Simulation summary

rutile (titanium(IV) oxide), (100) face, 4.6 Å thin film by rigid-ion Morse (force field) -> E_surf 1.81 J m⁻²; vs observed: TiO2 (rutile, P42/mnm): mean surface energy = 2.2 J/m² (surface enthalpy)
InGa4N5 [R3m], neutral In-on-Ga antisite (site 3 of 4), 30-atom cell by PBE0@PBE -> calculated width of the largest electronic gap close to E_F 2.219 eV, calculated HOMO-LUMO gap 2.219 eV; vs observed: InGa4N5 (alloy, P63mc): band gap = 2.66 eV (film, 45 nm, band-edge photoluminescence peak)
gallium monotelluride [I4/mcm] by r²SCAN (remark: doubtful: it includes the strain energy of another functional's geometry) -> formation energy from the elements -0.24 eV per atom; vs observed: GaTe (C2/m): formation enthalpy = -78.8 kJ/mol (298 K, calorimetry)
SnGeSi₂O₈ [Pmmm] by GGA-PBEsol -> mean nearest-neighbour (NN) distance of tin for a coordination number of 6 1.989 Å